Simulation summary

According to r²SCAN, SrSbAsO6 [P312] has a cell volume per atom of 13.5 Å3/atom.
At the r2SCAN+D3(BJ)-ATM level, KCs2HS2O8 [C2/m] shows a cell volume per atom of 16.6 Å3/atom.
According to r²SCAN, Zn2Au3AgMg2Sr2 [C2] has a cell volume per atom of 22.4 Å3/atom.
According to PBEsol, Sn3AuPd12 [P4/mmm] has a cell volume per atom of 15.6 Å3/atom.
According to PET-MAD-S 1.6 (machine-learned potential), Cd4Au [I4/mmm] has a cell volume per atom of 20.4 Å3/atom.
According to PBEsol, InSn2AgTe4 [Cmmm] has a cell volume per atom of 28.4 Å3/atom.
As measured, C6H14N4O4S2 (P-1) at ambient pressure has a volume of 10.85 Å³/atom (300 K, diffraction). At the PET-OMat-S+D3(BJ) (machine-learned potential) level, C6H14N4O4S2 [P-1] (under an applied pressure of 2 GPa) shows a cell volume per atom of 8.8 Å3/atom.
According to PBEsol, Pd18Cr2MgLi3 [I4mm] (remark: not the ground state) has a cell volume per atom of 14.2 Å3/atom.